## MoPtTe₄ (space group P-3m1)
rev-vdW-DF2 results
lattice parameter a: 3.881 Å
lattice parameter c: 11.76 Å
density ρ: 8.673 g/cm³
mean nearest-neighbour distance: 2.729 Å

## CoNa₅O₂S (space group P4/mmm), -0.5% biaxial strain in the (001) plane
MACE-MPA-0 (machine-learned potential) results
atomic volume: 19 Å³ per atom
expt.: unstrained CoNa5O2S (P4/mmm): volume 18.92 Å³/atom (diffraction)